When Au2CuSn3 (Cm) is calculated with PBEsol+D3(BJ) (remark: doubtful: it includes the strain energy of another functional's geometry), the heat of formation is -0.15 eV atom⁻¹.

We ran DFT-PBE on Sn2MgIn (Fm-3m) and found that its heat of formation is 0.01 eV atom⁻¹.

We ran rev-vdW-DF2 on PbCr2SiO6 (P4mm) and found that its heat of formation is -1.62 eV atom⁻¹.

When Al4SbAs2P (P-42m) is calculated with DFT-PBE, the heat of formation is -0.40 eV atom⁻¹.

In experiments on PtMg2 (I4/mcm), the formation enthalpy is -196 kJ/mol (at 298 K, by solution calorimetry). We ran DFT-PBEsol on PtMg2 (Fm-3m) and found that its heat of formation is -0.55 eV atom⁻¹.

We ran DFT-PBEsol on Ta3Cu (Pm-3m) and found that its heat of formation is 0.16 eV atom⁻¹.

In the lab, GaSe (P-6m2) shows a formation enthalpy of -159 kJ/mol (298 K). When delta-GaSe (P63mc) is calculated with PBE+D3 (remark: doubtful: it includes the strain energy of another functional's geometry), the heat of formation is -0.60 eV atom⁻¹.

We ran DFT-PBE on ReWMoO9 (P2/m) and found that its heat of formation is -1.91 eV atom⁻¹.